{"formula": "ordered In0.875Al0.125P0.5As0.5", "sg": "Cmm2, no. 35", "case": "neutral Va_As defect (next to 4 In), 32-atom host supercell", "xc": "HSE06", "calculated widest DOS gap near the Fermi level EF [eV]": 0.736, "calculated ε(lowest unoccupied) − ε(highest occupied) [eV]": 0.000}
{"formula": "ZnSiO3", "sg": "Ibam", "case": "Nb substituting for Zn, 12.5% Nb", "xc": "HSE06", "calculated widest DOS gap near the Fermi level EF [eV]": 3.923, "calculated ε(lowest unoccupied) − ε(highest occupied) [eV]": 0.645, "maximum site-projected spin moment [Bohr magnetons]": 2.040}
{"formula": "YTlSSe", "sg": "P63mc, no. 186", "xc": "LC-ωPBE", "calculated widest DOS gap near the Fermi level EF [eV]": 5.952, "calculated ε(lowest unoccupied) − ε(highest occupied) [eV]": 5.952}
{"formula": "α-TeO2", "lab value": "optical gap = 3.75 eV (α)", "xc": "HSE06", "calculated widest DOS gap near the Fermi level EF [eV]": 4.156, "calculated ε(lowest unoccupied) − ε(highest occupied) [eV]": 4.156}
{"formula": "Al6N2P3As", "sg": "Cm, no. 8", "case": "neutral Va_P defect (site 2 of 3), 36-atom host supercell", "xc": "HSE06", "calculated widest DOS gap near the Fermi level EF [eV]": 0.716, "calculated ε(lowest unoccupied) − ε(highest occupied) [eV]": 0.000}
{"formula": "Cu2HgSiSSe3", "sg": "Cm, no. 8", "case": "In_Hg defect, 20% In-doped", "xc": "HSE06", "calculated widest DOS gap near the Fermi level EF [eV]": 0.811, "calculated ε(lowest unoccupied) − ε(highest occupied) [eV]": 0.000}
{"formula": "Cd2SSe", "sg": "P3m1", "case": "neutral S-on-Cd antisite (next to 4 S), 32-atom cell", "xc": "PBEsol", "calculated widest DOS gap near the Fermi level EF [eV]": 0.604, "calculated ε(lowest unoccupied) − ε(highest occupied) [eV]": 0.604}
{"formula": "gallium telluride Ga7Te10", "sg": "R32, no. 155", "case": "Cu_Ga defect (site 2 of 3), 1 out of 14", "xc": "B1WC", "calculated widest DOS gap near the Fermi level EF [eV]": 1.963, "calculated ε(lowest unoccupied) − ε(highest occupied) [eV]": 1.963}
{"formula": "calcium vanadium oxide Ca3V2O8", "sg": "C2/m, no. 12", "case": "Co_V defect, 1 out of 8", "lab value": "undoped Ca3V2O8 (R3c): optical gap = 3.55 eV (powder, UV-vis diffuse reflectance onset)", "xc": "r2SCAN+rVV10", "calculated widest DOS gap near the Fermi level EF [eV]": 1.179, "calculated ε(lowest unoccupied) − ε(highest occupied) [eV]": 1.179}
{"formula": "AgCuIn2Se2Te2", "sg": "C2, no. 5", "case": "neutral Va_Te defect, 32-atom host supercell", "xc": "TPSSh", "remark": "doubtful", "calculated widest DOS gap near the Fermi level EF [eV]": 0.542, "calculated ε(lowest unoccupied) − ε(highest occupied) [eV]": 0.542}
{"formula": "zirconium vanadium oxide ZrVO4", "sg": "P2/c, no. 13", "xc": "r2SCAN+rVV10", "calculated widest DOS gap near the Fermi level EF [eV]": 1.475, "calculated ε(lowest unoccupied) − ε(highest occupied) [eV]": 0.283}
{"formula": "Mg2TeO5", "sg": "C2/c, no. 15", "case": "In_Mg defect, 25% In-doped", "xc": "HSE06", "calculated widest DOS gap near the Fermi level EF [eV]": 2.654, "calculated ε(lowest unoccupied) − ε(highest occupied) [eV]": 0.000}
{"formula": "Al6C3N2", "sg": "R-3m, no. 166", "case": "Ir_Al defect (next to 1 N), 1 out of 24", "xc": "HSE06", "remark": "doubtful: the moment doesn't fit the electron count, so bands are partly filled on this k-mesh", "calculated widest DOS gap near the Fermi level EF [eV]": 1.876, "calculated ε(lowest unoccupied) − ε(highest occupied) [eV]": 0.000, "net magnetic moment of the simulation cell (spin only) [Bohr magnetons]": 1, "maximum site-projected spin moment [Bohr magnetons]": 0.317}
{"formula": "Ni2SiO4", "sg": "Fd-3m, no. 227", "case": "Se_O defect, 1 out of 16", "xc": "r2SCANh", "calculated widest DOS gap near the Fermi level EF [eV]": 2.152, "calculated ε(lowest unoccupied) − ε(highest occupied) [eV]": 2.152, "net magnetic moment of the simulation cell (spin only) [Bohr magnetons]": 16, "maximum site-projected spin moment [Bohr magnetons]": 1.746}
{"formula": "lanthanum iridium oxide La6IrO12", "sg": "R-3, no. 148", "case": "neutral Va_O defect (next to 1 Ir), 38-atom host supercell", "xc": "HSE06", "remark": "doubtful", "calculated widest DOS gap near the Fermi level EF [eV]": 1.606}
{"formula": "cesium rubidium iridium oxide CsRb2IrO4", "sg": "I-4m2, no. 119", "case": "neutral O_i defect, 32-atom host supercell", "xc": "HISS", "calculated widest DOS gap near the Fermi level EF [eV]": 2.516, "calculated ε(lowest unoccupied) − ε(highest occupied) [eV]": 2.516, "net magnetic moment of the simulation cell (spin only) [Bohr magnetons]": 8, "maximum site-projected spin moment [Bohr magnetons]": 0.845}